[hybrid DFT (HSE06)] AlGaSe3 [Cmc21]: computed band gap = 2.62 eV
[r2SCAN+U] Ni2CoTeO6 [R3]: computed band gap = 2.21 eV
[hybrid DFT (HSE06)] Sr3SbN [P63/mmc]: computed band gap = 1.51 eV [experimental value: Sr3SbN (Pm-3m): band gap 1.15 eV (powder, diffuse reflectance)]
[DFT (r2SCAN)] barium zinc orthosilicate [Cm]: computed band gap = 4.28 eV
[r2SCAN+rVV10] TlCs2SbO4 [I-4]: computed band gap = 2.93 eV
[hybrid DFT (HSE06)] La8SnGe5 [I-4]: computed band gap = 0.00 eV
[hybrid DFT (HSE06)] PaHICl [R3m]: computed band gap = 0.28 eV
[hybrid DFT (HSE06)] PaCsOS2 [P21/m]: computed band gap = 3.46 eV